Calculated properties

PBEsol+D3(BJ) run on rhombohedral Mg2SnSiO6 (R3) finished: average volume per atom = 9.8 Å3/atom
r2SCAN run on orthorhombic Ga2AlAsSb2 (Imm2), biaxially strained by -1% in the (001) plane finished: average volume per atom = 26.6 Å3/atom
PBEsol run on orthorhombic VNbSe4 (Cmmm) finished: average volume per atom = 21.2 Å3/atom
rev-vdW-DF2 run on In3GaSe2S2 (P3m1), +1.5% biaxial strain in the (0001) plane finished: average volume per atom = 27.8 Å3/atom
PBEsol run on AgNO3 (R3c) finished: average volume per atom = 12.7 Å3/atom; vs experimental value: AgNO3 (Pbca): volume = 12.97 Å³/atom (diffraction)
r2SCAN run on tetragonal Sr2TiRuO6 (P4/mmm) finished: average volume per atom = 12.1 Å3/atom
PBE run on rhombohedral Ga3AlO6 (R3), biaxially strained by +3% in the (0001) plane finished: average volume per atom = 10.2 Å3/atom
MACE-MPA-0 (machine-learned potential) run on CdBeSSe (P3m1) finished: average volume per atom = 21.5 Å3/atom
r2SCAN run on hexagonal CsTaTe3 (P6_3/mmc) finished: average volume per atom = 37.5 Å3/atom
MACE-MPA-0 (machine-learned potential) run on TlI (Fm-3m) finished: average volume per atom = 45.5 Å3/atom; vs experimental value: TlI (Pm-3m): volume = 36.99 Å³/atom (diffraction)
PBEsol run on monoclinic PbSiCSn (Cm), at p = 1 GPa (remark: doubtful: the cells may differ in a second way, such as a distortion that only some of them made, so their differences needn't come from the stated change) finished: average volume per atom = 20.0 Å3/atom
PBEsol run on rhombohedral Pb2HfTiO6 (R3m) finished: average volume per atom = 13.2 Å3/atom
PET-OMat-S (machine-learned potential) run on orthorhombic SiC (Pmma) finished: average volume per atom = 10.8 Å3/atom; vs experimental value: SiC (R3m): volume = 10.33 Å³/atom (diffraction)
PBE run on Cs2LiInCl6 (R-3m) finished: average volume per atom = 30.2 Å3/atom; vs experimental value: volume = 28.02 Å³/atom (diffraction)
optB88-vdW run on B2NP (P-6m2) finished: average volume per atom = 12.5 Å3/atom
SevenNet-l3i5 (machine-learned potential) run on trigonal CdZnO2 (P3m1), biaxially strained by +1.5% in the (10-10) plane finished: average volume per atom = 14.8 Å3/atom
GFN1-xTB (tight binding) run on rhombohedral CoNiSi4 (R-3m), uniaxial [0001] strain of +1.5% finished: average volume per atom = 14.3 Å3/atom
PBE run on monoclinic Au3InSn (P2/m) finished: average volume per atom = 22.9 Å3/atom
PBE run on BaSrZr2O6 (Cmmm) finished: average volume per atom = 15.0 Å3/atom
PBE run on CaMn2PAs (P3m1), at 8 GPa finished: average volume per atom = 17.6 Å3/atom
PBE run on MgIn2HfO6 (P-6m2) finished: average volume per atom = 13.1 Å3/atom
PBE run on orthorhombic Pt3Mg3Ga2 (Pmm2) finished: average volume per atom = 16.4 Å3/atom
LDA run on NbNBr (Pmn21) finished: average volume per atom = 20.0 Å3/atom
rev-vdW-DF2 run on monoclinic WMo3S3Te5 (Pm), at p = 2 GPa finished: average volume per atom = 21.9 Å3/atom
MACE-MPA-0 (machine-learned potential) run on InGaP2 (P3m1) finished: average volume per atom = 23.9 Å3/atom
rev-vdW-DF2 run on Ge2Mo3C3Sn2 (P3m1) finished: average volume per atom = 17.6 Å3/atom
PET-OMAD-S (machine-learned potential) run on monoclinic Zr2TiNiSi4 (Pm), biaxially strained by -2% in the (010) plane finished: average volume per atom = 15.2 Å3/atom
MACE-MPA-0 (machine-learned potential) run on Lu2TaNbO8 (Immm) finished: average volume per atom = 13.0 Å3/atom
PET-MAD-S 1.6 (machine-learned potential) run on trigonal IrCuAl3 (P3m1), biaxially strained by -2.4% in the (10-10) plane finished: average volume per atom = 14.7 Å3/atom
PBE run on cubic PbNbO3 (Pm-3m) finished: average volume per atom = 13.6 Å3/atom
PBEsol run on cubic Sr2NiMoO6 finished: average volume per atom = 11.9 Å3/atom; vs experimental value: Sr2NiMoO6 (I4/m): volume = 12.16 Å³/atom (diffraction)
SevenNet-l3i5 (machine-learned potential) run on Sc2O2Te (I4/mmm) finished: average volume per atom = 17.2 Å3/atom